GeSi₃O₈ in C2/m, -1.5% biaxial strain in the (100) plane | SevenNet-l3i5 (machine-learned potential) | volume: 8 Å3/atom
lithium hydrosulfide (LiHS) in Pmc2₁ | PBE | heat of formation: -0.8 eV atom⁻¹ [experiment: LiHS (phase not stated): formation enthalpy = -254.4 kJ/mol]
Co₂Cu in P3̄m1 | PET-OMat-S (machine-learned potential) | K_0: 175 GPa
Pt₂Ni₃Cu₅ in C2/m, +1.5% uniaxial strain along [100] | PBE | E_strained − E_unstrained: 1.761 meV atom⁻¹ | σ (uniaxial, tension positive): 2.965 GPa
GeSi₂N₄ in P2₁/m, +1% biaxial strain in the (001) plane | PBE | E_strained − E_unstrained: 2.752 meV atom⁻¹ | average in-plane normal stress (+ tensile, − compressive): 3.925 GPa
GeSi₃ in Cm, -0.75% uniaxial strain along [100] | HSE06@PBE | computed energy band gap: 1.0 eV
In₂GaAlSb₄ in I4̄ | PET-OMat-S (machine-learned potential) | C44: 28.95 GPa
InAl3P2As2 in Pm, +2.4% biaxial strain in the (001) plane, other dimensions held | PBE (remark: without LO-TO splitting) | ω_max(Γ): 368 cm-1
K2SeBr6 in Fm-3m, -2% uniaxial strain along [111] | PBE | volume: 33 Å3/atom [experiment: unstrained K2SeBr6 (Fm-3m): volume = 30.91 Å³/atom (diffraction)]
Sb2S3, sheet | PBEsol+D3 | computed energy band gap: 0.7 eV
TaHfCN in R3m, on the lattice of TaNbCN | LAK | average DOS within approximately ±0.2 eV of the Fermi level: 0.284 states/eV per atom | average v_F: 7.854 10⁵ m/s
ZrTaCoSi2 in I-4m2, -1% biaxial strain in the (001) plane | PBE | unit-cell edge length a: 3.773 Å | lattice constant c: 11.13 Å | ρ: 8.119 g/cm^3 | avg. NN distance r_NN: 2.505 Å | minimum first-shell distance around Co: 2.487 Å | distance from cobalt to the furthest atom in its first coordination sphere: 2.668 Å
B2 RhAl in Pm-3m, at 2.5 GPa | PBEsol | volume: 13 Å3/atom
MgCdS₂ in R3m, -2% biaxial strain in the (0001) plane | RPBE | volume: 25 Å3/atom
Zn2Hg3SeTe4 in Imm2 | Stillinger-Weber (force field) | lowest zone-centre optic mode frequency (negative when imaginary): 36.00 cm-1
InPS₄ in I4̄, -0.75% biaxial strain in the (100) plane | PBEsol | E_strained − E_unstrained: 0.386 meV atom⁻¹ | average in-plane normal stress (+ tensile, − compressive): -0.347 GPa